Computed values

## K7MnAs4 [Pmn21]
GGA-PBE results
ΔH_f: -0.32 eV atom⁻¹

## W3NbS8 [P-6m2, hexagonal], (0001) plane strained biaxially by +1.5%
PBE+D3(BJ) results
cell volume per atom: 18.1 Å³/atom

## molybdenum phosphide (MoP) [P63/mmc, hexagonal], (0001) plane strained biaxially by +3%
rev-vdW-DF2 results
total DOS at the Fermi energy: 0.438 states/eV per atom
Fermi-surface average of v_F: 5.684 10⁵ m/s
strain-induced change in total energy: 27.07 meV per atom
average of the two in-plane principal stresses (tension taken as positive): 9.468 GPa

## Ti3ReS8 [P-6m2, hexagonal], constrained to the Mo3ReS8 lattice
optB86b-vdW results
remark: doubtful
density of states N(E) averaged over approximately E_F ± 0.4 eV: 0.430 states/eV per atom

## α-lithium hexahydroaluminate
GGA-PBEsol results
remark: without LO-TO splitting
highest Γ-point phonon frequency: 1615 1/cm
lab value: highest zone-centre phonon = 1604 cm⁻¹ (Raman)

## Hg2Cd2SeSTe2 [Pmm2]
Stillinger-Weber (force field) results
cell volume per atom: 29.9 Å³/atom

## ilmenite zinc metastannate
GGA-PBEsol results
ΔH_f: -1.59 eV atom⁻¹

## ordered HgSe0.25Te0.75 [R-3m, rhombohedral]
GGA-PBEsol results
cell volume per atom: 26.0 Å³/atom